SCAN+rVV10 run on post-perovskite MgGeO₃ in No. 63, substitutional Sn on the Mg site, 1 of 6 replaced (remark: doubtful: it includes the strain energy of another functional's geometry) finished: substitution energy = 5.95 eV
HSE06 run on Ga₂AlPSb₂ in No. 119, neutral Ga-on-Sb antisite defect, periodic cell with 30 atoms (remark: doubtful) finished: net spin moment of the cell = 0.250 μB, largest spin moment on one atom = 0.040 μB
vdW-DF-cx run on Na2NiH4 in I4/mmm, Zn substituting for Ni, 1 in 9 finished: density of states within about 0.4 eV of the Fermi level = 0.148 states/eV per atom
SG4 run on Hg2ZnCd3S2Se4 in P1 (remark: doubtful: the gap is so narrow that the bands may be inverted) finished: hole mass (harmonic mean over directions) = 0.083 m_e
r2SCAN run on PdNiIn2 in Fm-3m, neutral Ni vacancy, 32-atom cell, from the pure elements finished: formation energy = -0.21 eV
r2SCAN run on Zr₄NiGe in No. 97, (100) surface, slab thickness = 9.7 Å finished: surface energy = 2.11 J/m2
r2SCAN run on Sc2Hf5ZrN8 in I4/mmm finished: formation energy = -2.09 eV/atom
r2SCAN run on SrV₃O₈ in No. 12, (110) surface, slab thickness = 4.7 Å finished: electron affinity = 5.33 eV
PBEsol run on CrB-type NbB in Cmcm, Cl substituting for B, 1 in 14 finished: density of states within about 0.4 eV of the Fermi level = 0.354 states/eV per atom
r2SCAN+SOC run on Sc3Pt2Sn3 in P-62m finished: density of states within about 0.2 eV of the Fermi level = 0.432 states/eV per atom
BEEF-vdW run on ScNiSn, (100)-oriented slab, roughly 10 Å in thickness, outermost Sn sites occupied by Ge finished: density of states within about 0.2 eV of the Fermi level = 0.607 states/eV per atom
r2SCAN run on ZrTiS4, sheet finished: electron affinity = 5.69 eV
PBEsol run on MgY₃Cu₈ in No. 8, neutral Cu vacancy (site 4 of 4), 36-atom cell, μi = μi(pure element) finished: formation energy = 1.31 eV
HSE06 run on CaMgAu₂ in No. 123, neutral Mg vacancy, 32-atom cell, μi = μi(pure element) (remark: doubtful: it includes the strain energy of another functional's geometry) finished: formation energy = 1.58 eV
r2SCAN run on MgTi₃O₆, (112̄0)-oriented slab, approximately 8 Å thick, indexed in the ordered unit cell, with C on the outermost O sites finished: computed band gap = 0.47 eV
r2SCAN run on NbWCo₁₀Pt₂Al₂ in No. 44 finished: density = 11.06 g/cm³, mean distance to the nearest neighbour = 2.477 Å, lattice constant a = 5.448 Å, lattice constant b = 8.289 Å, lattice constant c = 8.709 Å, mean distance from Nb to its 12 nearest neighbours = 2.627 Å
PBEsol run on Na₂TaVSe₄ in No. 187, substitutional I on the Se site (3-fold site), 1 of 16 replaced (remark: doubtful) finished: computed gap between filled and empty levels = 0.000 eV
BEEF-vdW run on AgAuCuGa₂ in No. 42 (remark: doubtful: it includes the strain energy of another functional's geometry) finished: energy of mixing from Ag2CuGa2 and Au2CuGa2 in the I4mm structure = -11.66 meV/atom
PBEsol run on CaLaPd₄Ga₂ in No. 187 (remark: without LO-TO splitting) finished: highest zone-center phonon frequency = 213 cm-1
r2SCAN+SOC run on CaY₂Al₉ in No. 166 finished: density of states within about 0.4 eV of the Fermi level = 0.424 states/eV per atom
PBEsol run on Ga2AlBAs4 in Cm, (010) surface, 7.7 Å film finished: ionization energy = 5.08 eV
r2SCAN+rVV10 run on Sn2InSbTe5 in Cmc21 finished: computed smallest direct gap = 1.109 eV
r2SCAN run on L12 PtNi₃ in No. 221, substitutional W on the Pt site, 1 of 8 replaced finished: lattice constant a = 3.618 Å, mean distance from the doped site to its 12 nearest neighbours = 2.527 Å, change in volume per atom = -0.414 %
HISS run on BaRh₂In in No. 194, (101̄0) surface, slab thickness = 12.0 Å finished: computed band gap = 0.00 eV
WC run on SrPd₂Bi in No. 33, (010) surface, slab thickness = 9.7 Å finished: work function = 3.24 eV
MS2 run on GaAl₃N₂As₂ in No. 156, substitutional Ge on the As site (next to 4 Al), 1 of 8 replaced (remark: doubtful: it includes the strain energy of another functional's geometry) finished: substitution energy = 1.37 eV
r2SCAN run on H₄FeNBr₃ in No. 173 finished: lattice constant a = 7.529 Å, lattice constant c = 6.279 Å; vs experimental value: a = 7.398, c = 6.331 Å (295 K, powder neutron diffraction)
PBEsol run on IrNi4 in I4/m finished: density of states within about 0.2 eV of the Fermi level = 1.725 states/eV per atom, spin polarisation near the Fermi level = 0.16 %, shear modulus (Hill average) = 112.2 GPa, Young's modulus (Hill average) = 293.1 GPa, elastic constant C11 = 371.6 GPa, elastic constant C12 = 185.3 GPa
PBEsol run on Hf₃Se in No. 82, (110) surface, slab thickness = 15.3 Å finished: surface energy = 1.68 J/m2
PBEsol run on La₃Pt₂NiIn₃ in No. 157, neutral native Ni interstitial, 27-atom cell, μi = μi(pure element) finished: formation energy = 1.15 eV
PBEsol run on Cd₂Zn₃SSe₄ in No. 5, neutral Zn-on-Cd antisite defect, 40-atom cell, μi = μi(pure element) finished: formation energy = -0.18 eV
r2SCAN run on Pb₂SSe in No. 141, (001) surface, slab thickness = 9.0 Å finished: surface energy = 0.29 J/m2